Simulation summary

HSE06 predicts that CaZn3Al4 (space group P4/mmm) has a cell volume per atom of 19.0 Å3/atom.

MEAM (force field) gives NiAl3 (space group C2/m) (+2% uniaxial strain along [100], other dimensions held) a strain-induced change in total energy of 6.331 meV per atom and a uniaxial stress σ (positive in tension) of 3.179 GPa.

PBEsol predicts that ScNbCo4 (space group F-43m) (+2% biaxial strain in the (110) plane) has a lowest ω_opt(Γ) (< 0 if imaginary) of 63.70 1/cm.

PBEsol predicts that trigonal RaSr2Se3 (space group No. 164) (ε_biax = -1% in the (11-20) plane) has a cell volume per atom of 32.1 Å3/atom.

HSE06 predicts that tetragonal BaMnSb (space group No. 129) (remark: not the ground state) has a bulk elastic modulus of 36 GPa.

WC predicts that Zn2Si (space group P-3m1) has a DOS near EF (about ±0.2 eV) of 0.311 states/eV per atom and an average vF of 12.75 10⁵ m/s.

As measured, Ba2MgWO6 (Fm-3m) has a bulk modulus of 137 GPa (powder, high-pressure equation of state). PBEsol gives double perovskite Ba2MgWO6 (space group No. 225) a bulk elastic modulus of 136 GPa.

SCAN predicts that monoclinic Be2ZnCdS4 (space group No. 7) (lattice parameters set to Be2ZnCdSe4 values) has a calculated minimum direct band gap of 2.780 eV.

HSE06 gives tetragonal MgTiZn (space group No. 129) a calculated Eg of 0.00 eV.

r²SCAN predicts that Ca4H7F (space group P-43m) has a harmonic average of the effective mass of holes over crystal directions of 0.404 m₀, a shear modulus (VRH average) of 35.57 GPa, an aggregate Young's modulus Y (VRH) of 86.38 GPa, a max. Γ phonon freq. (computed cell) of 1109 1/cm, an alloy formation enthalpy from the Fm-3m parent compounds CaF2 and CaH2 of 0.023 meV per atom and a Poisson's ratio (Hill) of 0.214.

PET-OMat-S (machine-learned potential) predicts that orthorhombic Cd3Y6Al2In (space group No. 71) has a bulk elastic modulus of 58 GPa.

HSE06 gives tetragonal Sr2TiSnO6 (space group No. 87) a calculated Eg of 4.79 eV.

r²SCAN gives tetragonal Mg2CdHgSe4 (space group No. 82) (remark: without LO-TO splitting) a highest optical phonon frequency at Γ of 290 1/cm.

SevenNet-l3i5 (machine-learned potential) gives LiSi2P3 (space group Imm2) (+0.75% shear strain between [001] and [100]) a strain-induced change in total energy of 0.126 meV per atom and a shearing stress of 0.282 GPa.

r2SCAN+D3(BJ)-ATM predicts that orthorhombic K2Li2TiTe4 (space group No. 21) has a calculated minimum direct band gap of 1.252 eV.

PBEsol gives monoclinic NaCd2InSe3S (space group No. 8) an electron effective mass m* of 0.13 m₀.

BEEF-vdW predicts that monoclinic NaVOCl4 (space group No. 5) has a formation energy per atom of -1.63 eV per atom.

PBEsol predicts that Nb2MoZn (space group P4/mmm) has a resistivity ρ at 300 K of 16.6 μΩ-cm.

r2SCAN+D3(BJ) gives rhombohedral Ga2SeS (space group No. 160) (+1% axial strain along [1-100] at fixed cross-section) an average distance from each atom to its closest neighbor of 2.394 Å, a min. Ga–1NN distance of 2.357 Å and a longest Ga–neighbour distance in the first coordination sphere of 2.440 Å.

In experiments on unstrained Cu2CdSnS4 (I-42m), the band gap is 1.37 eV. HSE06 gives stannite Cu2CdSnS4 (space group I-42m) (+3.6% uniaxial strain along [100], other dimensions held) a calculated Eg of 1.09 eV.

PET-OMAD-S (machine-learned potential) predicts that MgSO4 (space group Pmn21) has a shear modulus (VRH average) of 46.35 GPa, an aggregate Young's modulus Y (VRH) of 115.8 GPa, a Poisson's ratio (Hill) of 0.249, a speed of sound (longitudinal, polycrystalline) of 6.689 km s⁻¹, an isotropic aggregate VS of 3.868 km s⁻¹ and a ΘD (elastic) of 579.2 K.

PET-OMat-S (machine-learned potential) predicts that rhombohedral ZrTi4VN6 (space group No. 146) has a cell volume per atom of 9.9 Å3/atom.

When AuCu (fcc, Fm-3m) is measured, the Young's modulus is 102.97 GPa (polycrystal). r²SCAN predicts that rhombohedral AuCu (space group No. 166) has a DOS near EF (about ±0.2 eV) of 0.293 states/eV per atom, an average vF of 11.63 10⁵ m/s, a shear modulus (VRH average) of 31.06 GPa, an aggregate Young's modulus Y (VRH) of 87.25 GPa, a Poisson's ratio (Hill) of 0.405 and a speed of sound (longitudinal, polycrystalline) of 3.655 km s⁻¹.

In the lab, unstrained CMo2 (hexagonal, L'3 type, P63/mmc) shows a band gap of 0 eV (a metal, no gap). HSE06 gives trigonal CMo2 (space group No. 164) (ε_biax = -0.75% in the (10-10) plane) a calculated Eg of 0.00 eV.